Task: estimate the SevenNet-0 (machine-learned potential) result for CoNiRu [P3m1].
Answer: average volume per atom 12 Å³ per atom

Q: What does PET-OMat-S (machine-learned potential) give for hexagonal CrS [P6₃/mmc] (remark: not the ground state)?
A: The isotropic shear modulus μ (Hill approximation) is 47.54 GPa, the E_Hill is 115.7 GPa, the elastic stiffness constant C11 is 118.5 GPa, the elastic stiffness constant C12 is 29.82 GPa, the elastic stiffness constant C13 is 45.74 GPa and the elastic stiffness constant C33 is 139.3 GPa.

Task: estimate the DFT (r2SCAN) result for monoclinic SrGaTaO₅ [C2/c].
Answer: lattice constant a 6.925 Å, lattice constant b 9.262 Å, lattice parameter c 7.496 Å, calculated density 6.324 g cm⁻³, mean nearest-neighbour distance 1.956 Å and conventional unit cell angle β 114.0 degrees

Task: estimate the DFT-PBEsol result for orthorhombic In₆PSb₅ [Pmmm].
Answer: formation energy per atom 0.1 eV per atom

Q: What does rMS-RPBEl give for trigonal GeSi₃C₃Sn [P3m1] ([0001] axis strained uniaxially by -3%) (remark: doubtful)?
A: The energy relative to the unstrained structure is 12.35 meV per atom.

Task: estimate the hybrid DFT (HSE06) result for Cu3AgAl4O8 [R-3m].
Answer: calculated min. direct gap 3.274 eV, isotropic shear modulus μ (Hill approximation) 77.48 GPa, E_Hill 203.2 GPa, elastic stiffness constant C11 308.6 GPa, elastic stiffness constant C12 81.80 GPa and elastic stiffness constant C13 81.41 GPa

Q: What does r2SCAN+rVV10 give for NbNi3 [Pmmn] (-1% uniaxial strain along [100])?
A: The average volume per atom is 12 Å³ per atom.
In the lab, unstrained NbNi3 (Pmmn) shows a volume of 12.44 Å³/atom (diffraction).

Q: What does MACE-MPA-0 (machine-learned potential) give for trigonal V₄Si₂CN [P3̄m1]?
A: The average volume per atom is 11 Å³ per atom.

Q: What does DFT (r2SCAN) give for orthorhombic CrRuP [Pnma]?
A: The formation energy per atom is -0.6 eV per atom.

Q: What does PET-OMat-S (machine-learned potential) give for rhombohedral Fe₃CoS₆ [R3̄]?
A: The formation energy per atom is -0.4 eV per atom.

Q: What does DFT (r2SCAN) give for monoclinic ordered Rb₀.₄Na₀.₆Br [C2/m] ([001] axis strained uniaxially by -1%)?
A: The distance from Na to its farthest first-shell neighbor is 3.055 Å and the mean ε_trans is 0.300 %.

Q: What does OFR2 give for tetragonal SrPtGa₆ [P4/mmm]?
A: The average DOS within approximately ±0.2 eV of the Fermi level is 0.288 states/eV per atom.

Task: estimate the DFT (r2SCAN) result for tetragonal HfTa₃Mo₄ [P4/mmm].
Answer: average volume per atom 17 Å³ per atom

Task: estimate the DFT (r2SCAN) result for MgHg4STe4 [Imm2].
Answer: average volume per atom 33 Å³ per atom

Task: estimate the vdW-DF3-opt2 result for tetragonal Cu₅Cd₂Al [I4/mmm].
Answer: formation energy per atom 0.0 eV per atom

Task: estimate the mTASK result for L21 FeNi₂Ga (↑↑↓↓).
Answer: magnetic moment per atom 0.0 μB per atom
When FeNi2Ga (orthorhombic martensite) is measured, the saturation moment per atom is 0.792 μB (5 K).